First-principles data

Compound & Symmetry & System & Functional & Result & measured \\
\hline
tetragonal BiAuOs$_2$Hf$_3$ & #139 & - & DFT-r2SCAN & mean atomic volume 20.1 Å³/atom & - \\
cubic Be$_{27}$TeS$_{26}$ & #216 & - & DFT-r2SCAN & mean atomic volume 14.8 Å³/atom & - \\
rhombohedral MnCu$_2$N$_2$ & #166 & double counting: following, kelvin: 600 & r²SCAN+DMFT at 600 K & relative DMFT spectral weight of the magnetic ions at the poorer gap edge (taken as 0 for no gap or a gap set by a wide band) 0.00 % & - \\
tetragonal AlVFe$_2$ & #123 & - & r²SCANh & crystallographic density D$_x$ 6.16 g/cm³; formation energy ΔE$_{cp}$ relative to the most competing phases 85 meV/atom & - \\
(100)-oriented orthorhombic Ac$_2$S$_3$ surface & #62 & - & HSE06, as a correction to r²SCAN & HSE06 electron affinity 4.24 eV; ionization energy of the lowest-energy surface (HSE06) 6.37 eV & - \\
orthorhombic HfO$_2$ & #29 & - & DFT-HSE06 & calculated E$_g$^dir 6.33 eV & HfO2 (monoclinic, P21/c): smallest direct gap = 5.61 eV (powder, 300 K, diffuse reflectance) \\
tetragonal Be$_4$CdTe$_5$ & #82 & - & DD-RSH-CAM with spin-orbit coupling & calculated band-gap energy 2.78 eV & - \\
GdInTeO6 & P321 & - & a learned potential, on slabs that it relaxed and DFT didn't & ⟨γ⟩_Wulff (MLIP-relaxed slabs, not DFT-relaxed) 1.46 J/m²; fractional contribution of the dominant facet family to the Wulff surface area, using MLFF-relaxed rather than DFT-relaxed slabs 49 %; flatness of the Wulff construction from slabs optimized with a machine-learned interatomic potential and not with DFT 1.01; elongation of the equilibrium crystal shape from slabs relaxed with a machine-learned potential rather than DFT 1; sphericity Ψ of the Wulff construction from slabs optimized with a machine-learned interatomic potential and not with DFT 0.95 & - \\
orthorhombic BaN$_6$ & #70 & - & DD-RSH-CAM & bandgap calculated with the DD-RSH-CAM functional 6.87 eV & - \\
(112)-oriented monoclinic MoCa$_3$O$_6$ surface & #14 & - & DFT-r2SCAN & E$_{surf}$ 1.03 J/m² & - \\
CuAl3O6 & R3 & - & DFT-r2SCAN & E$_f$ -2.60 eV atom⁻¹ & - \\
hexagonal SnIr$_2$B & #189 & - & DFT-r2SCAN & net spin moment 0.00 μB per atom & - \\
monoclinic Ca$_{16}$NaCs$_{15}$I$_{16}$Br$_{32}$ & #8 & spin-unpolarized & r²SCAN0 & E$_f$ -2.19 eV atom⁻¹ & - \\
monoclinic Al$_7$TlP$_8$S$_{32}$ & #3 & - & HSE06+D3 & crystallographic density D$_x$ 2.69 g/cm³ & - \\
tetragonal CuCaSrO$_2$I$_2$ & #107 & - & r²SCAN+U+rVV10 & mean atomic volume 22.1 Å³/atom & - \\
orthorhombic Hf$_2$Ba$_4$C$_2$O$_7$ & #51 & - & DFT-r2SCAN & crystallographic density D$_x$ 6.49 g/cm³; cohesive energy E$_c$ 6.53 eV atom⁻¹ & - \\